| crystal | symmetry | case | method | remark | atomic volume [Å³ per atom] | observed |
|---|---|---|---|---|---|---|
| cubic Sn$_{2}$Cu | Fm$\bar{3}$m | - | DFT-PBEsol | - | 22 | - |
| tetragonal CClN | I4mm | at 1.5 gigapascals | DFT (LDA) | - | 18 | CClN (Pmmn) at ambient pressure: volume = 21.63 Å³/atom (diffraction) |
| monoclinic CBr$_{4}$ | - | at 8 gigapascals | r2SCAN+D3(BJ) | - | 22 | CBr4 (C2/c) at ambient pressure: volume = 31.88 Å³/atom (diffraction) |
| trigonal In$_{2}$V$_{3}$TiGe$_{2}$ | P3m1 | - | BEEF-vdW | - | 18 | - |
| hexagonal BaS | P6$_{3}$/mmc | - | DFT-PBEsol | - | 31 | BaS (Fm-3m): volume = 32.58 Å³/atom (diffraction) |
| rhombohedral Zn$_{4}$Ir$_{3}$ | R$\bar{3}$m | - | DFT-r2SCAN | - | 15 | - |
| tetragonal Co$_{5}$NbTi$_{4}$ | P4/mmm | (100) plane strained biaxially by -0.8% | SevenNet-0 (machine-learned potential) | - | 13 | - |
| rhombohedral Y$_{4}$La | R$\bar{3}$m | - | DFT-r2SCAN | - | 34 | - |
| trigonal AlIrBaO$_{6}$ | P$\bar{3}$1c | - | SevenNet-l3i5 (machine-learned potential) | - | 15 | - |
| Sr2MgTe3 | P-3m1 | - | DFT-HSE06 | - | 33 | - |
| ZrTiTa2V4Ge4 | Pmm2 | - | DFT-r2SCAN | - | 16 | - |
| orthorhombic MoZrHf$_{2}$N$_{2}$ | Amm2 | - | r2SCAN+rVV10 | - | 15 | - |
| Fe5Zn2Si | Cmmm | - | PET-OMat-S (machine-learned potential) | not the ground state | 12 | - |
| tetragonal LaNd<sub>2</sub>SnO | P4/mmm, No. 123 | +2% biaxial strain parallel to (001) | DFT-r2SCAN | - | 26 | - |
| monoclinic PtVS$_{3}$Se | Pm | - | r2SCAN+rVV10 | - | 19 | - |
| rhombohedral Mo$_{3}$W$_{4}$ | R$\bar{3}$m | - | DFT-r2SCAN | - | 16 | - |